First-principles data

With DFT-r2SCAN, we obtain for an isolated sheet of rhombohedral PtTe (space group R-3m, No. 166) (1 layer) a work function of 4.72 eV.
With DFT (LDA), we obtain for a neutral Ga vacancy (next to 1 Ga and 3 Te) in a sheet of Ga2TeSe (36-atom cell) (remark: doubtful) a work function of 4.82 eV.
With DFT-PBE, we obtain for orthorhombic ordered NbAs$_{0.5}$P$_{0.5}$(010) surface (space group Imm2, No. 44) (6.8 Å film) a work function of 4.68 eV.
With DFT-PBEsol, we obtain for a slab model of the (10-11) surface of AlB$_{2}$ (aluminum diboride) (about 12 Å thick, with Zr for the outermost Al) a work function of 3.95 eV.
Calculations on β-tin(110) surface (space group I4$_{1}$/amd, No. 141) (10.5 Å film) with DFT-PBEsol yield a work function of 4.19 eV. Experimentally, Sn (I41/amd) has a work function of 4.42 eV.
Calculations on the (010) surface of CaBAs (space group C2/m) (3.6 Å film) with DFT-r2SCAN yield a work function of 4.77 eV.
With WC, we obtain for a slab model of the (001) surface of TiC (titanium carbide) (about 9 Å thick, with Zr for the outermost Ti) a work function of 3.43 eV.
With DFT-r2SCAN, we obtain for the (110) surface of BSb (space group F-43m) (5.5 Å film) a work function of 5.25 eV.
Calculations on an isolated sheet of rhombohedral ZnSiCS (space group R3m, No. 160) (3 layers) with PBE+D3(BJ) (remark: doubtful) yield a work function of 3.95 eV.
Calculations on monoclinic WTi$_{5}$C$_{6}$(100) surface (space group C2/m, No. 12) (12.8 Å film) with DFT-PBE yield a work function of 4.01 eV.
With DFT-PBEsol, we obtain for tetragonal LaNiBN(001) surface (space group P4/nmm, No. 129) (14.7 Å film) a work function of 2.18 eV.
Calculations on the (111) surface of fluorite-type CoSi2 (space group Fm-3m) (15.3 Å film) with DFT-r2SCAN yield a work function of 5.24 eV. As measured, CoSi2 (Fm-3m) has a work function of 4.4 eV (approximate mid-value of reported values).
With DFT-PBEsol, we obtain for hexagonal nickel(II) telluride(10-10) surface (3.4 Å film) a work function of 4.37 eV.
Calculations on orthorhombic Zr$_{4}$CN(010) surface (space group Cmmm, No. 65) (7.7 Å film) with optB86b-vdW yield a work function of 3.38 eV.
With PW91, we obtain for a slab model of the (100) surface of Na$_{3}$Sn (about 10 Å thick) a work function of 2.95 eV.
Calculations on orthorhombic nickel germanide(010) surface (5.1 Å film) with RPBE yield a work function of 4.09 eV.